Hf4Ni3P8 in P-4m2, #115, Zr_Hf (10-fold site), 25% Zr / rMS-RPBEl / density of states within about 0.4 eV of the Fermi level: 0.390 states/eV per atom
EuI2 in Pbca / DFT-HSE06 (remark: doubtful: it includes the strain energy of another functional's geometry) / formation energy: -1.9 eV/atom; vs measured: EuI2 (P21/c): formation enthalpy = -574.6 kJ/mol (298 K, Knudsen effusion)
MgGa2Al2 in I4/mmm, #139, (1 0 0) surface, 4.1 Å film / HISS (remark: doubtful) / density of states within about 0.2 eV of the Fermi level: 0.274 states/eV per atom
Ag2SiTe3 in Cc, #9, (0 1 0) surface, 6.6 Å film / r²SCAN+D3(BJ)-ATM / surface energy: 0.4 J/m2